Benchmark for Rb2MnF5 (P4/mmm)

Curie-Weiss temperature
- experiment: -400 K (magnetic susceptibility)
- calculated, r²SCAN+U: -174 K
- calculated, r²SCAN+U fit to orders: -170 K

Lattice constant c
- experiment: 4.14 Å (single crystal, single-crystal X-ray diffraction)
- calculated, DFT-r2SCAN: 4.154 Å
- calculated, DFT-PBEsol: 4.151 Å

Lattice constant a
- experiment: 6.103 Å (tetragonal, 298 K, X-ray diffraction)
- experiment: 6.1 Å (tetragonal)
- calculated, DFT-r2SCAN: 6.021 Å
- calculated, DFT-PBEsol: 5.994 Å